{"formula": "MnP-type PdGe", "xc": "r2SCAN", "volume per atom [Å3/atom]": 16, "experiment": "volume = 15.75 Å³/atom (diffraction)"}
{"formula": "rhombohedral LuFe2O4", "sg": "No. 166", "xc": "B3LYP", "volume per atom [Å3/atom]": 12, "experiment": "volume = 12.34 Å³/atom (diffraction)"}